DFT results

Ge3Si3C4 (R3m) by SevenNet-l3i5 (machine-learned potential) => cell volume per atom 12 Å³/atom
orthorhombic W₃MoO₁₂ (Pmmm), under biaxial strain of -0.8% in the (010) plane by vdW-DF => cell volume per atom 14 Å³/atom
LaWO4 (C2/c), -1% biaxial strain in the (010) plane by SevenNet-0 (machine-learned potential) => cell volume per atom 14 Å³/atom
cubic CsTaO₃ (Pm3̄m) by r2SCAN => cell volume per atom 14 Å³/atom
cubic MgZrNi₄ (F4̄3m) by revTPSS => cell volume per atom 13 Å³/atom
tetragonal Al₃B₂Sb₅ (I4̄m2) by r2SCAN => cell volume per atom 25 Å³/atom
hexagonal NbS (P6₃/mmc), starting prototype: wurtzite by PET-MAD-S 1.6 (machine-learned potential) => cell volume per atom 19 Å³/atom; vs measured: NbS (P-6m2): volume = 15.55 Å³/atom (diffraction)
monoclinic RbNaZnSe₂ (C2/c) by PBEsol => cell volume per atom 28 Å³/atom
Rb2Na3Br5 (C2/m), +0.5% uniaxial strain along [001] by r2SCAN => cell volume per atom 33 Å³/atom
tetragonal VNbWRu₃ (P4mm), under biaxial strain of -1.6% in the (001) plane by r2SCAN => cell volume per atom 15 Å³/atom
hexagonal UAs (P6₃/mmc), starting from the NiAs-type structure by PBEsol => cell volume per atom 23 Å³/atom; vs measured: UAs (Fm-3m): volume = 23.96 Å³/atom (diffraction)
rhombohedral Li₂SnF₆ (R3) by r2SCAN => cell volume per atom 12 Å³/atom
rhombohedral NaTbSe₂ (R3̄m), under biaxial strain of -1.5% in the (112̄0) plane by MACE-MPA-0 (machine-learned potential) => cell volume per atom 26 Å³/atom
monoclinic Fe₃In₄ (C2/m), at 16 gigapascals by PBEsol => cell volume per atom 16 Å³/atom
MgBAsO5 (P3121) by MACE-MPA-0 (machine-learned potential) => cell volume per atom 11 Å³/atom
tetragonal Sb₂CrO₂S₃ (I4/mmm), FM by PBEsol => cell volume per atom 16 Å³/atom
tetragonal Ba₂AgIn₇ (P4̄m2) by r2SCAN => cell volume per atom 29 Å³/atom
monoclinic Li₂CoCrO₄ (C2/m), +1% strain applied along the [001] axis by PET-OMat-S (machine-learned potential) => cell volume per atom 9 Å³/atom
monoclinic InBiSe₂ (C2/c) by r2SCAN => cell volume per atom 29 Å³/atom
trigonal CdZnSe₂ (P3m1), under biaxial strain of -1.2% in the (0001) plane by PET-OMat-S+D3(BJ) (machine-learned potential) => cell volume per atom 25 Å³/atom
orthorhombic Cl₃F (Cmc2₁) by rev-vdW-DF2 => cell volume per atom 23 Å³/atom
hexagonal SrAuAs (P6̄m2), under biaxial strain of -2.4% in the (0001) plane by PET-OMAD-S (machine-learned potential) => cell volume per atom 24 Å³/atom
tetragonal La₄PSe₃ (I4/mmm) by PET-MAD-S 1.6 (machine-learned potential) => cell volume per atom 28 Å³/atom
tetragonal Sc₅Sb₄Te (I4/m) by HSE06 => cell volume per atom 25 Å³/atom
coesite (SiO₂), under biaxial strain of +2% in the (100) plane by SevenNet-0 (machine-learned potential) => cell volume per atom 12 Å³/atom; vs measured: unstrained SiO2 (C2/c): volume = 11.45 Å³/atom (diffraction)
Mg2Cu3SbO6 (R-3c), -2.4% biaxial strain in the (10-10) plane by PBEsol => cell volume per atom 12 Å³/atom
tetragonal Mg₄PbP₂As₂ (P4/mmm) by rSCAN => cell volume per atom 25 Å³/atom
monoclinic Cs₄CuHgAs₂ (C2/m) by PET-OMAD-S (machine-learned potential) => cell volume per atom 35 Å³/atom
tetragonal Ti₄FeCo₃ (I4/mmm), I4/mmm ordering, 42% unlike pairs by PBEsol => cell volume per atom 13 Å³/atom
rhombohedral Hf₂Ti₂NbN₅ (R3̄m) by PET-OMat-S (machine-learned potential) => cell volume per atom 11 Å³/atom
rhombohedral Al₈As₃Sb₅ (R3m) by PET-MAD-S 1.6 (machine-learned potential) => cell volume per atom 27 Å³/atom
tetragonal PdIn₅ (P4/mmm), -1.5% strain applied along the [110] axis by LDA => cell volume per atom 24 Å³/atom